Calculated properties

formula	symmetry	system	method	result	measured
trigonal CdHgMgS<sub>3</sub>	P3m1, #156	-	DFT-r2SCAN	volume per atom 24.7 Å^3/atom	-
C2H6N10O2	P-1	-	rVV10	lowest Γ-point phonon frequency excluding acoustic modes (imaginary reported as negative) 64.55 cm-1	-
orthorhombic Ti<sub>4</sub>MgCaO<sub>10</sub>	Amm2, #38	-1% axial strain in the [001] direction	DFT-HSE06	calculated E<sub>g</sub> 4.66 eV	-
orthorhombic Cs<sub>2</sub>SeS<sub>2</sub>	Cmc2<sub>1</sub>, #36	uniaxial [001] strain of -3%, laterally clamped	DFT-PBEsol	directional harmonic mean hole mass ⟨1/m<sub>h</sub>*⟩⁻¹ 2.079 m₀; E(ε) − E(0) 2.383 meV/atom; σ (uniaxial, tension positive) -0.734 GPa	-
cubic NiFe	Pm-3m, #221	-	DFT-PBEsol	magnetic moment 1.75 μB/atom	Fe0.5Ni0.5 (alloy, Fm-3m): saturation moment per atom 1.69 μB (experimental value quoted from Swartzendruber et al.)
orthorhombic GaCuMg<sub>6</sub>	Amm2, #38	-	DFT-PBEsol	calculated E<sub>g</sub> 0.00 eV	-
trigonal ordered Hf<sub>0.5</sub>Ti<sub>1.5</sub>BiP	P3m1, #156	-	DFT (LDA)	lowest Γ-point phonon frequency excluding acoustic modes (imaginary reported as negative) 73.09 cm-1	-
Sn3Bi2Se3Te3	C2/m	+1% biaxial strain in the (010) plane	DFT-r2SCAN	lattice parameter along the a axis 13.99 Å; b-axis length 6.085 Å; cell parameter along the c axis 8.723 Å; theoretical density 6.618 g/cc; mean nearest-neighbor separation 2.991 Å; minimum distance from Sn to its nearest neighbors 2.889 Å	-
tetragonal Cu<sub>8</sub>Co	I4/mmm, #139	-	HISS	calculated E<sub>g</sub> 0.00 eV	-
TaRhCoZn	F-43m	+2.4% biaxial strain in the (110) plane	PBEsol+DMFT	max. long-lived d moment (PM state) 0.441 μB; maximum instantaneous local moment of a d shell 1.465 μB; ratio of the quasiparticle effective mass to the band mass 1.498	-
tetragonal AgPdK<sub>5</sub>O<sub>2</sub>	P4/mmm, #123	-	MACE-MPA-0 (machine-learned potential)	ΔE<sub>f</sub> -0.74 eV/atom	-
CoNiGeSi	Pm	+1% biaxial strain in the (001) plane	DFT-r2SCAN	d<sub>max</sub> from Si to its first coordination shell 2.388 Å; out-of-plane strain ε<sub>⊥</sub> for the (001) orientation -0.910 %	-